lanthanum silver oxysulfide (LaAgOS) (P3m1) was studied in DFT-PBE, where its volume equals 22.6 Å3/atom. Experiment gives LaAgOS (P4/nmm) a volume of 18.74 Å³/atom (diffraction). CoNi3Si8 (Cmmm) was studied in DFT-PBEsol, where its volume equals 12.8 Å3/atom. Within DFT-r2SCAN, Li13Sn5 (P-3m1) (at 6 GPa) is found to have a volume of 15.6 Å3/atom. Measurements on Li13Sn5 (P-3m1) at ambient pressure find a volume of 18.20 Å³/atom (diffraction). SrIr2 (Fd-3m) was studied in MACE-MPA-0 (machine-learned potential), where its volume equals 19.4 Å3/atom. Within DFT-PBEsol, GaCu2Ag (P4/mmm) ((001) in-plane biaxial strain of +3%) is found to have a volume of 13.6 Å3/atom. Ge5Sn (P3m1) was studied in DFT-PBEsol, where its volume equals 24.8 Å3/atom. BiCs2AsO4 (C2) was studied in DFT-PBE, where its volume equals 24.7 Å3/atom. Within DFT-r2SCAN, PtHf3 (P63/mmc) (under 10 GPa) is found to have a volume of 18.4 Å3/atom.